DFT results

Sr₂OsO₂S₂ [Imm2]
functional: r²SCAN
remark: doubtful: it includes the strain energy of another functional's geometry
energy of formation: -1.7 eV/atom

Te8Se [C2]
functional: PBEsol
energy of formation: 0.0 eV/atom

WRe₃STe₇ [Pm]
functional: rev-vdW-DF2
energy of formation: 0.0 eV/atom

Co₂PtSi₆ [P-3m1]
functional: PBEsol
energy of formation: -0.6 eV/atom

K₄HI₃ [P4/mmm]
functional: SevenNet-0 (machine-learned potential)
energy of formation: -1.2 eV/atom

ReMo₃S₈ [P-6m2]
functional: PBE+D3(BJ)
energy of formation: -0.9 eV/atom

ordered Zr₀.₃₇₅Hf₀.₁₂₅Ti₀.₅Si [Pmm2]
functional: PBEsol
remark: doubtful: it includes the strain energy of another functional's geometry
energy of formation: -0.6 eV/atom

GeIn2S2Te2 [Imm2]
functional: PBEsol
energy of formation: -0.2 eV/atom

Mg9Er2Mn4Pb8 [Cm]
functional: PBE
energy of formation: 0.1 eV/atom

Zr6CN3 [R3]
functional: PBE
energy of formation: -1.2 eV/atom

Mn3Co6In2Sb [P-3m1]
functional: PBEsol
remark: doubtful: it includes the strain energy of another functional's geometry
energy of formation: 0.0 eV/atom

ordered Hf₀.₂₅Ti₀.₇₅O₂ [P2/m]
functional: PBE
remark: doubtful: it includes the strain energy of another functional's geometry
energy of formation: -3.1 eV/atom

ordered Ga₁.₅Al₀.₅O₃ [R3]
functional: PBE
energy of formation: -2.1 eV/atom

Hf₂TiO₆ [Immm]
functional: r²SCAN
remark: doubtful: it includes the strain energy of another functional's geometry
energy of formation: -3.6 eV/atom

HfNbAlC [P-6m2], ordered P-6m2 structure with 33% unlike-atom pairs
functional: r2SCAN+SOC
remark: doubtful: it includes the strain energy of another functional's geometry
energy of formation: -0.7 eV/atom

HfTa₃CN₃ [Amm2]
functional: PBEsol
energy of formation: -1.2 eV/atom

RuNi₃Ge₂Si₂ [Pm]
functional: PBEsol
remark: doubtful: it includes the strain energy of another functional's geometry
energy of formation: -0.4 eV/atom

TiCu [P-6m2]
functional: revPBE
energy of formation: 0.1 eV/atom
measured: TiCu (P4/nmm): formation enthalpy -22.2 kJ/mol (powder, calorimetry)

BaCoPdAs2 [I-4m2]
functional: PBEsol
remark: not the ground state
energy of formation: -0.6 eV/atom

GaPO4 [Pnma]
functional: rSCAN
remark: doubtful: it includes the strain energy of another functional's geometry
energy of formation: -2.3 eV/atom
measured: GaPO4 (trigonal, P3121): formation enthalpy -1413 kJ/mol

AuCr₂RuO₄ [C2/m]
functional: PBE
remark: not the ground state
energy of formation: -1.1 eV/atom

HfNiSi2 [Pmn21]
functional: PET-OMat-S (machine-learned potential)
energy of formation: -0.5 eV/atom

NbPt₂SeTe₅ [P3m1]
functional: PBE
remark: doubtful: it includes the strain energy of another functional's geometry
energy of formation: -0.3 eV/atom

Ge₂Sb₂O₅ [P-3m1]
functional: rev-vdW-DF2
energy of formation: -0.9 eV/atom